First-principles data

InN; r²SCAN0 (remark: without LO-TO splitting); maximum zone-center phonon frequency (no LO-TO splitting) 609 1/cm; vs experimental value: InN (F-43m): highest zone-centre phonon = 457 cm⁻¹ (film, Raman scattering)